- GeBi2Te4, Ti substituting for Bi (site 2 of 2) in a sheet, 1 in 8: PBEsol largest atomic spin magnetic moment 0.610 μB
- TaMo3N4 (space group P-6m2, no. 187), substitutional C on the N site (C_{N}) (next to 3 Mo and 3 Ta), 25% C: r2SCAN density of electronic states g(E) within roughly 0.4 eV on either side of the Fermi level 0.337 states/eV per atom
- brucite (H2MgO2): MACE-MPA-0+D3(BJ) (machine-learned potential) bulk modulus 66 GPa [measured: bulk modulus = 42 GPa (quasi-hydrostatic compression)]
- C15 ScAl2, substitutional Ti on the Sc site (Ti_{Sc}), 1 in 8: PBEsol substitution energy 0.61 eV
- 6H-ZnS (space group P63mc), (10-10) surface, 4.4 Å film: PBE ionisation energy 4.96 eV [measured: ZnS (phase not stated): ionisation energy = 7.5 eV]
- rock-salt zirconium nitride, neutral O interstitial (O_{i}), 32-atom cell, Zr-rich: PBEsol (remark: doubtful: it includes the strain energy of another functional's geometry) defect formation energy -0.65 eV
- WRh3 (space group P6_3/mmc, no. 194): BLYP (remark: doubtful: it includes the strain energy of another functional's geometry) formation energy from the elements -0.19 eV per atom
- Ga3AlP3As (space group Amm2, no. 38), substitutional Pb on the Al site (Pb_{Al}), 1 in 4: PET-OMAD-S (machine-learned potential) substitution energy 2.00 eV
- CuAu-ordered In0.5Ga0.5Sb, neutral vacant Ga site (Va_{Ga}), 32-atom cell: PBE average outward displacement of the defect's nearest neighbors -0.312 Å, maximum displacement of a host atom from its unrelaxed position 0.332 Å
- ordered Sn0.5Ge0.5 (space group C2/m, no. 12): PET-OMat-S (machine-learned potential) formation energy from the elements 0.15 eV per atom
- CoFe (space group C2/m), neutral Co vacancy (14-fold site), 24-atom cell: PBE density of electronic states g(E) within roughly 0.4 eV on either side of the Fermi level 0.759 states/eV per atom, spin polarization ratio near the Fermi energy -51.72 %, total spin moment per cell 50.76 μB, largest atomic spin magnetic moment 2.767 μB
- ordered Ga0.5Al0.5As (space group P3m1, no. 156), neutral vacant As site (Va_{As}) (site 2 of 6), 36-atom cell, from the pure elements: PBE (remark: doubtful) defect formation energy 3.87 eV
- t-hafnium oxide, (100) face, 21.6 Å film: PW91 computed minimum vertical band gap 3.787 eV [measured: bulk HfO2 (monoclinic, P21/c): smallest direct gap = 5.61 eV (powder, 300 K, diffuse reflectance)]
- Rh2CdPb3 (space group Fmm2, no. 42): SevenNet-0 (machine-learned potential) formation energy from the elements -0.12 eV per atom
- HgCdSTe (space group R3m, no. 160), (11-20) face, 6.6 Å film: revPBE (remark: doubtful: it includes the strain energy of another functional's geometry) E_surf 0.13 J/m^2
- Sc2GaAlO6 (space group R3, no. 146), substitutional Sn on the Ga site (Sn_{Ga}), 1 in 4: r2SCAN+D3(BJ)-ATM (remark: doubtful: it includes the strain energy of another functional's geometry) substitution energy 2.96 eV
- AgTaS3 (space group Cmcm, no. 63), substitutional P on the S site (P_{S}) (4-fold site), 8.33% P: LDA density of electronic states g(E) within roughly 0.4 eV on either side of the Fermi level 0.182 states/eV per atom
- antimony selenoiodide (space group Pnma, no. 62): HSE06@PBE computed largest eigenvalue gap in the neighborhood of the Fermi level 2.042 eV, computed E_LUMO − E_HOMO 2.042 eV [measured: band gap = 1.7 eV (single crystal, indirect)]
- alpha-PbO2-type germanium dioxide, (010) face, 10.8 Å film: PBE0@PBE ionisation energy 9.51 eV
- Ag2TaNbO6 (space group R-3), (11-20) surface, 5.5 Å film: PBEsol computed minimum vertical band gap 2.454 eV
- Sc3InGa2N6 (space group P3m1), neutral Ga vacancy (site 1 of 2), 48-atom cell, from the pure elements: r2SCAN defect formation energy 5.79 eV
- 3R-MoS2 (space group R3m), sheet, 2 layers: PET-OMat-S+D3(BJ) (machine-learned potential) energy of cleavage 0.51 J/m^2
- SnPb3Te4 (space group Pm-3m): r2SCANh computed largest eigenvalue gap in the neighborhood of the Fermi level 0.448 eV, computed E_LUMO − E_HOMO 0.448 eV
- Co2CdSi (space group P4/mmm, no. 123): PBE elastic modulus C13 104.6 GPa, elastic modulus C33 222.7 GPa, elastic modulus C44 79.63 GPa, ν (Hill average) 0.291, polycrystalline longitudinal sound velocity 5.553 km s⁻¹, polycrystalline transverse sound velocity 3.013 km s⁻¹
- HfSi2N4 (space group P2_1/m, no. 11): PET-OMat-S (machine-learned potential) volume 12.5 Å³/atom
- Zr2Ta3 (space group R-3m, no. 166): SevenNet-0 (machine-learned potential) volume 19.9 Å³/atom
- AgAuIn2O4 (space group P-6m2, no. 187): r2SCAN (remark: doubtful: it includes the strain energy of another functional's geometry) formation energy from the elements -1.20 eV per atom
- InVP2I2 (space group P-6m2, no. 187), substitutional Te on the I site (Te_{I}), 1 in 8: LDA density of electronic states g(E) within roughly 0.4 eV on either side of the Fermi level 0.572 states/eV per atom
- TaTiSi2 (space group Cmmm, no. 65), (010) face, 11.1 Å film: r2SCAN+SOC density of electronic states g(E) within roughly 0.2 eV on either side of the Fermi level 0.515 states/eV per atom
- Cu12Sn2SiGe (space group Fmm2): RPBE density of electronic states g(E) within roughly 0.4 eV on either side of the Fermi level 0.260 states/eV per atom
- MgZn3S4 (space group P3m1), (11-20) surface, 7.7 Å film: PBEsol ionisation energy 6.24 eV
- CoNiGeSi (space group P2_1, no. 4), (100) face, 4.5 Å film: PBEsol density of electronic states g(E) within roughly 0.2 eV on either side of the Fermi level 0.621 states/eV per atom